First-principles data

| Compound | Space group | Method | Volume per atom [Å^3/atom] | lab value |
|---|---|---|---|---|
| Co2Ni | I4/mmm | MEAM (force field) | 11.0 | - |
| vanadium | #229 | GGA-PBEsol | 13.0 | volume 13.86 Å³/atom (diffraction) |
| SrPtSbAs | #38 | PET-OMat-S (machine-learned potential) | 25.1 | - |
| Ti$_2$Ni | #140 | MEAM (force field) | 15.1 | Ti2Ni (Fd-3m): volume 14.94 Å³/atom (diffraction) |
| WMoAl2N4 | P3m1 | GGA-PBEsol | 11.1 | - |
| HfZr$_5$S$_2$Se$_{10}$ | #1 | r²SCAN+D3(BJ) | 25.0 | - |
| PtIBrCl | #5 | PET-OMat-S+D3(BJ) (machine-learned potential) | 27.9 | - |
| NaAlF4 | Cmcm | PET-MAD-S 1.6 (machine-learned potential) | 11.8 | volume 11.86 Å³/atom (293 K, diffraction) |
| Sr$_2$SH$_2$ | #164 | WC | 20.4 | - |
| V$_4$FeS$_4$ | #87 | MACE-MPA-0 (machine-learned potential) | 13.7 | - |
| V3AgS6 | R-3 | GGA-PBEsol | 17.4 | - |
| Ir$_2$CuAl$_4$ | #166 | GGA-PBEsol | 14.6 | - |
| Ag$_7$In$_3$ | #12 | GGA-PBEsol | 18.0 | - |
| Rb$_2$CuAgZn$_2$S$_4$ | #12 | PET-MAD-S 1.6 (machine-learned potential) | 24.2 | - |
| YAuSi | #36 | TM | 20.0 | YAuSi (P63mc): volume 20.03 Å³/atom (diffraction) |
| LiScSi2O6 | C2/c | HSE | 11.1 | volume 11.01 Å³/atom (diffraction) |
| Pb4SnS5 | I4/m | PET-OMat-S (machine-learned potential) | 26.6 | - |
| Mg3HfAu4 | P4/mmm | PET-OMAD-S (machine-learned potential) | 17.6 | - |
| RuSn$_3$Pb$_5$ | #38 | r²SCAN+SOC | 27.6 | - |
| CaAgNi$_4$ | #119 | GGA-PBEsol | 13.5 | - |
| TiTaNbMo$_6$ | #149 | SevenNet-0 (machine-learned potential) | 16.5 | - |
| Mg2HgZnSe2S2 | C2 | GGA-PBEsol | 24.0 | - |
| Fe$_3$Co$_4$PdB$_8$ | #1 | PET-OMat-S (machine-learned potential) | 8.2 | - |
| NaAgBaFeV$_2$O$_8$ | #156 | GGA-PBEsol | 12.6 | - |